Computed values

Calculations on Tl2BaTe2 (No. 166) with r2SCAN+rVV10 yield a formation energy of -0.96 eV per atom. Calculations on V2TcO6Cl2 (No. 164) with r2SCAN+rVV10 yield a lead of parallel spins over the best other order of -85 meV per magnetic atom. With r2SCAN+U, we obtain for ScCrO2 (No. 166) a calculated least direct gap of 0.78 eV. With r²SCAN, we obtain for Fe7P (No. 229) a calculated band gap of 0.00 eV. With PBE, we obtain for TaVB4 (No. 71) a net magnetic moment of 0.00 μB per atom. Calculations on HfSb (No. 198) with r²SCAN yield a volume of 22.1 Å³ per atom. With r2SCAN+U, we obtain for MoO(P2O7) (No. 1) a density of 3.12 g/cm³ and an energy above competing phases of 20 meV/atom. Calculations on ScNiBeN (No. 129) with PBE yield a volume of 11.0 Å³ per atom. Calculations on NaBiTi2O6 (No. 26) with an optimally tuned hybrid with spin-orbit coupling yield a calculated band gap of 3.79 eV. Experimentally, Na0.5Bi0.5TiO3 (alloy, R3c) has an optical gap of 3.03 eV (ceramic, direct-gap Tauc extrapolation, UV-visible Tauc plot). With the RPA on formation and cohesion (on PBEsol's orbitals), we obtain for Ti2Ag (No. 139) (remark: from hcp Ti) a formation energy by the RPA of -0.08 eV per atom. Experiment gives Ti2Ag (I4/mmm) a formation enthalpy of -6.901 kJ/mol (powder, direct synthesis calorimetry). With PBEsol, we obtain for Cu2MgO4 (No. 227) a density of 4.99 g/cm³. Calculations on Zr3Ta5V16 (No. 215) (pH: 7) with a Pourbaix diagram (r2SCAN, with tabulated energies of ions and oxides) yield a driving force to decompose in water at pH 7 and 1.23 V of 8.52 eV per atom, a share of its atoms other than O and H that dissolve or leave as gas at pH 7 and 1.23 V of 46 % and a volume of the solids with oxygen that it turns into at pH 7 and 1.23 V, over its own of 1.8. Calculations on Mn2F7 (No. 5) with r2SCAN+U yield a density of 3.78 g/cm³ and an energy above competing phases of 3 meV/atom. With r²SCAN, we obtain for B3O4F (No. 29) a formation energy of -2.61 eV per atom. Calculations on SiO2 (No. 14) with r2SCAN+rVV10 yield a volume of 14.0 Å³ per atom. In the lab, SiO2 (P3121) shows a volume of 12.56 Å³/atom (diffraction). With PBE, we obtain for GdAlO3 perovskite (Pnma) a bulk modulus of 183 GPa. Experiment gives it a bulk modulus of 203 GPa (perovskite, isotropic aggregate). Calculations on LiAl(SO4)2 (C2/m) with r²SCAN yield a formation energy of -2.00 eV per atom. With r²SCAN, we obtain for Sm2CoCrO6 (No. 14) (remark: 4f moments left out) a largest atomic moment of 2.32 μB, a magnetisation of 0.00 T and a lead of parallel spins over the best other order of -47 meV per magnetic atom. With r2SCAN+U, we obtain for Fe2O3 (No. 61) a formation energy of -1.67 eV per atom. Experimentally, Fe2O3 (hematite, R-3c) has a formation enthalpy of -822 kJ/mol, or -1.7 eV/atom. Calculations on CrV2AsSe2 (No. 63) with r²SCAN yield a largest atomic moment of 2.89 μB, a magnetisation of 0.00 T, a size of the spin polarisation at Fermi level of 0.0 % and a lead of parallel spins over the best other order of -126 meV per magnetic atom. With r²SCAN, we obtain for W3ReB4 (No. 38) a shear modulus of 187 GPa and a Young's modulus of 479 GPa. Calculations on NaPtIn2 (No. 63) with r²SCAN yield a density of 8.45 g/cm³, a cohesive energy of 3.40 eV/atom and a states at Fermi level of 0.37 per eV per atom. With r2SCANh, we obtain for Ba2LaBiO6 (No. 148) a calculated least direct gap of 3.77 eV, a density of 7.05 g/cm³ and an energy above competing phases of -65 meV/atom. In experiments on Ba2LaBiO6 (C2/m), the band gap is 1.6 eV (optical absorption). With PBE, we obtain for LiOH (No. 129) a calculated least direct gap of 3.98 eV.